Computed values

Crystal, Space group, System, measured, Functional, Remark, Computed smallest direct gap [eV]
cooperite (PtS), -, "+1.5% shear, axes [001] and [100]", "unstrained PtS (tetragonal, B17, P42/mmc): optical gap 0.8 eV (polycrystal)", HSE06, -, 1.765
monoclinic SO3, P21/c, -, -, rVV10, -, 4.832
orthorhombic Cd5Se3Te2, Imm2, "+1.6% (010) biaxial strain, out-of-plane dimension fixed", "CdSe0.6Te0.4 (hexagonal, P63mc): band gap 1.55 eV (film, optical absorption)", DD-r2SCANH+SOC, -, 1.357
PS2, C2, -, -, vdW-DF-cx, doubtful: it relaxed to a cell whose proportions differ from the given one's by over 8%, 1.801
YTlSe2, P63/mmc, +2% biaxial strain in the (0001) plane, -, DD-PBE0, -, 2.663
SrScAgTe3, Cmcm, -, -, r2SCANh, -, 1.420
HfS2, Fd-3m, -, -, N12-SX, -, 1.436
monoclinic HfZrPtSe6, Cm, -, -, HSE06, -, 1.292